Calculated properties

tetragonal cadmium gallium sulfide CdGa₂S₄ in No. 111 by r2SCAN => lowest zone-center optical phonon frequency (negative if imaginary) 71.60 1/cm, orientationally averaged electronic relative permittivity εr,∞ 5.351, isotropically averaged refractive index n(λ → ∞) 2.313, optical birefringence (extraordinary minus ordinary) -0.038; vs expt.: CdGa2S4 (I-4): refractive index 2.3 (in the basal plane); CdGa2S4 (I-4): electronic permittivity 6.2 (along c, 300 K)
trigonal Ga₄N₃P in No. 156 by BEEF-vdW => DOS within ~0.2 eV of EF 0.059 states/eV per atom
tetragonal ordered Mg₀.₅Zn₀.₅S in No. 122, +3% uniaxial deformation along [110], cell otherwise fixed by PBEsol => lowest zone-center optical phonon frequency (negative if imaginary) 100.3 1/cm
tetragonal intermetallic Zn₈PdPt in No. 83 by r2SCAN => calculated density 9.831 g/cc, avg. NN distance rNN 2.688 Å, lattice parameter a 6.056 Å, c 3.797 Å, average distance from the Zn site to its 12 nearest neighbors 2.702 Å